{"formula": "HgAlGaSe2Te2", "sg": "#5", "xc": "r2SCAN", "computed Eg^dir [eV]": 1.409}
{"formula": "ordered Ba0.5Sr0.5AuSF", "sg": "#99", "xc": "HSE06", "computed Eg^dir [eV]": 1.454}
{"formula": "C5H5NO3S", "sg": "P21/c", "case": "at 6 GPa", "xc": "HSE06+D3(BJ)", "computed Eg^dir [eV]": 4.120}
{"formula": "ordered Mg0.6Zn0.3Hg0.1S0.2Te0.8", "sg": "#8", "case": "under biaxial strain of -2% in the (100) plane", "xc": "HSE06", "computed Eg^dir [eV]": 1.295, "energy relative to the unstrained structure [meV atom⁻¹]": 5.954, "mean in-plane stress σ∥ (positive = tensile) [GPa]": -1.615}
{"formula": "Pb2ZnWO6", "sg": "#87", "case": "at 6 gigapascals", "xc": "MGGAC", "computed Eg^dir [eV]": 2.946}
{"formula": "Ga5P2AsSb2", "sg": "I-4m2", "case": "-3% biaxial strain in the (001) plane", "xc": "HSE06", "computed Eg^dir [eV]": 1.092}
{"formula": "LaAgSeSO8", "sg": "P3m1", "xc": "HSE06", "computed Eg^dir [eV]": 4.963}
{"formula": "ordered Sn1.5Si1.5N4", "sg": "#5", "case": "+1.5% axial strain in the [001] direction", "xc": "evGW0@r2SCAN", "computed Eg^dir [eV]": 3.139}
{"formula": "GaAl5As6", "sg": "#25", "case": "under biaxial strain of +2.4% in the (001) plane", "xc": "GW (G0W0@PBE)", "computed Eg^dir [eV]": 1.613}
{"formula": "MgCd5Te6", "sg": "P3m1", "case": "on the lattice of MgZn5Te6", "xc": "MVS", "computed Eg^dir [eV]": 3.134}
{"formula": "Ag2Sc2Te3Se", "sg": "Pc", "xc": "r2SCAN0", "computed Eg^dir [eV]": 3.434}
{"formula": "C6H16I2N2Pd", "sg": "#15", "case": "at 2 gigapascals", "xc": "r2SCAN", "computed Eg^dir [eV]": 1.898}
{"formula": "GeSiO3", "sg": "#221", "xc": "HSE06", "computed Eg^dir [eV]": 3.514, "median energy of optical transitions [eV]": 7.749}
{"formula": "In2Ga2PSb3", "sg": "P3m1", "xc": "r2SCAN0", "remark": "doubtful", "computed Eg^dir [eV]": 0.534}
{"formula": "NaYbO2", "sg": "R-3m", "xc": "r2SCAN", "remark": "4f levels left out", "computed Eg^dir [eV]": 5.091, "measured": "band gap = 4.5 eV (optical absorption)"}
{"formula": "ordered Sr0.5Ca0.5Ti2O5", "sg": "#1", "case": "under biaxial strain of -3% in the (100) plane", "xc": "r2SCAN", "computed Eg^dir [eV]": 3.361}